{"formula": "HgNbO3", "sg": "P41212", "xc": "r2SCAN meta-GGA", "mass per unit volume [g/cm3]": 7.50, "cohesive energy of the solid [eV/atom]": 5.22}
{"formula": "MgIn2S4", "sg": "P2/m", "xc": "a learned potential, on a structure that the potential relaxed and DFT didn't", "V_MLIP (MLIP-relaxed geometry, not DFT-relaxed) [Å^3/atom]": 20.55, "formation energy from a machine-learning potential on its own relaxed structure without DFT relaxation [eV/atom]": -0.963, "MLP-predicted formation energy with respect to competing phases for a structure relaxed by the MLP only, without DFT [meV atom⁻¹]": 81, "measured": "MgIn2S4 (Fd-3m): volume = 21.80 Å³/atom (diffraction)"}
{"formula": "Al2H", "sg": "P42/mnm", "xc": "r2SCAN, from the optical spectrum", "intraband plasma frequency [eV]": 10.62}
{"formula": "TbNi4P2", "sg": "P42/mnm", "xc": "phonons alone in r2SCAN, at 300 K", "electron mean free path λ at room temperature (r2SCAN) [nm]": 3.7}